Simulation summary

Ir2Si in No. 194, at a pressure of 5 GPa by WC → calculated bandgap energy 0.00 eV
ZrSnSe4 in No. 74, ε_biax = +2% in the (100) plane by GGA-PBEsol → calculated bandgap energy 0.00 eV
Na6SbBi in P-6m2, +1% uniaxial strain along [0001] by PBE0 → calculated bandgap energy 1.17 eV
MnCl2 in C2/m by LDA → calculated bandgap energy 1.42 eV
Bi2S3 in No. 166, uniaxially strained by +1% along [11-20] by PBEsol+D3(BJ) → calculated bandgap energy 0.24 eV [experiment: unstrained Bi2S3 (Pnma): band gap 1.3 eV (direct)]
SnSiO4 in No. 3 by HSE03 → calculated bandgap energy 4.24 eV
Zr4Al3 in P6/mmm, -1.2% biaxial strain in the (0001) plane by LAK → calculated bandgap energy 0.00 eV [experiment: unstrained Zr4Al3 (P6/mmm): band gap 0 eV (metallic, no gap)]
Ag11CuSn4 in Fmm2, -1.5% biaxial strain in the (010) plane by r²SCAN → calculated bandgap energy 0.00 eV
In4GaAlP6 in No. 156 by PBE0 → calculated bandgap energy 2.03 eV
B1 KCl by HSE06@PBE → calculated bandgap energy 6.33 eV [experiment: band gap 8.7 eV (rock salt, mostly low-temperature values)]
Ta2Mo2Co11Ni in No. 38, ε_biax = -1.5% in the (001) plane by GGA-PBEsol → calculated bandgap energy 0.00 eV
SnS, sheet, +0.75% biaxial strain in its plane by HSE03 → calculated bandgap energy 1.78 eV
LaYO3 in No. 156 by PBE0 → calculated bandgap energy 6.31 eV
SiO2 in C2 by HSE06@PBE → calculated bandgap energy 7.47 eV [experiment: SiO2 (amorphous, fused silica): band gap 9.0 eV (298 K)]
TlSbO2 in No. 99 by r²SCAN+D3(BJ) → calculated bandgap energy 1.36 eV
WMoS4 in P-3m1, -3% biaxial strain in the (0001) plane by PBE0@PBE → calculated bandgap energy 2.02 eV [experiment: unstrained WMoS4 (alloy, P63/mmc): band gap 1.4 eV (photoluminescence at ambient conditions)]
Ca2AsF in No. 164 by HSE06@PBE → calculated bandgap energy 0.61 eV
PbC2O4 in P-1, -1% biaxial strain in the (001) plane by vdW-DF-cx → calculated bandgap energy 2.68 eV
Cu2FeTiSe4 in I-42m by HSE → calculated bandgap energy 1.57 eV
Cd6SSe2Te3 in Cm, -0.75% biaxial strain in the (001) plane by GGA-PBE → calculated bandgap energy 0.26 eV
GeSi2N4 in No. 74, ε_biax = +1.6% in the (001) plane by optB86b-vdW → calculated bandgap energy 1.81 eV
LaInN2 in No. 123 by HSEsol → calculated bandgap energy 0.00 eV
monoclinic Ga2O3, uniaxially strained by +1% along [010] by GGA-PBEsol → calculated bandgap energy 2.18 eV [experiment: unstrained Ga2O3 (β, C2/m): band gap 4.8 eV (298 K)]
SiTeO4 in Cmmm by LDA → calculated bandgap energy 0.15 eV